Mo3Pt5 (Cmmm, No. 65) by GGA-PBEsol → average volume per atom 15 Å3/atom
Ag4CaGe2S8Sr (P222, No. 16) by PET-OMat-S (machine-learned potential) → average volume per atom 23 Å3/atom
AgCuLaY (P4mm, No. 99) by r²SCAN → average volume per atom 24 Å3/atom
Ba2SnBi2 (Immm) by PET-OMat-S (machine-learned potential) → average volume per atom 39 Å3/atom
FeCuSbAsO6 (R3) by GGA-PBEsol → average volume per atom 12 Å3/atom
BrCuGa2S3 (P1, No. 1) by r²SCAN → average volume per atom 22 Å3/atom
ilmenite-type O3SnZn (R-3, No. 148) by r²SCAN → average volume per atom 11 Å3/atom
Br3CaIn (Cmcm, No. 63) by PET-OMat-S (machine-learned potential) → average volume per atom 34 Å3/atom
CuCNS (Cmc21) by PET-OMAD-S (machine-learned potential) → average volume per atom 17 Å3/atom [lab value: CuCNS (Pbca): volume 16.53 Å³/atom (diffraction)]
Ag3Ge4PdPt8 (Cm, No. 8) by PET-OMAD-S (machine-learned potential) → average volume per atom 15 Å3/atom
CrMo3Ti2V10 (Pmmm, No. 47) by r²SCAN → average volume per atom 14 Å3/atom
Mg4Zn3HgF8 (R-3m) by PET-MAD-S 1.6 (machine-learned potential) → average volume per atom 16 Å3/atom
Nb5Mn (P4/mmm) by r²SCAN → average volume per atom 17 Å3/atom
Al6Hf3Nb3Pd4 (Amm2, No. 38) by PET-OMAD-S (machine-learned potential) → average volume per atom 17 Å3/atom
CrTi3Zr2 (P6_3/mmc, No. 194) by HSE → average volume per atom 18 Å3/atom
zinc-blende BePo (F-43m) by GGA-PBEsol → average volume per atom 25 Å3/atom
KLiCdO2 (C2/m) by SevenNet-l3i5 (machine-learned potential) → average volume per atom 16 Å3/atom
Co2AlGe2 (C2/m) by r²SCAN → average volume per atom 13 Å3/atom
CHf2Zn (R-3m, No. 166) by GGA-PBEsol → average volume per atom 16 Å3/atom
Al2Ge2Nd (P-3m1, No. 164) by GGA-PBEsol → average volume per atom 21 Å3/atom [lab value: volume 21.57 Å³/atom (diffraction)]
BaCa4Se2Te3 (Cm, No. 8) by GGA-PBEsol → average volume per atom 31 Å3/atom
Ge4LaPrPt4Sc2 (C2/m, No. 12) by GGA-PBEsol → average volume per atom 19 Å3/atom
As2CdFr2Zn (Amm2, No. 38) by r²SCAN → average volume per atom 34 Å3/atom
CoMgZr (Cmcm, No. 63) by vdW-DF-cx → average volume per atom 18 Å3/atom
γ′-GaSe (R-3m) by PET-OMat-S+D3(BJ) (machine-learned potential) → average volume per atom 25 Å3/atom [lab value: GaSe (P63/mmc): volume 24.13 Å³/atom (diffraction)]
AuCuNi2 (P4mm, No. 99) by EAM (force field) → average volume per atom 13 Å3/atom
HfNbRh6 (P4/mmm, No. 123) by r²SCAN → average volume per atom 15 Å3/atom
CuO3Sr2 (Immm, No. 71) by GGA-PBEsol → average volume per atom 14 Å3/atom [lab value: volume 14.54 Å³/atom (diffraction)]
ilmenite CdO3Ti by r²SCAN → average volume per atom 12 Å3/atom [lab value: volume 11.85 Å³/atom (diffraction)]
HfLa2Pt2Zr (Ibam, No. 72) by GGA-PBEsol → average volume per atom 25 Å3/atom
NSSc4 (C2/m, No. 12) by PET-OMat-S (machine-learned potential) → average volume per atom 19 Å3/atom
Pt3S4Se4Sn (Cm, No. 8) by rVV10 → average volume per atom 22 Å3/atom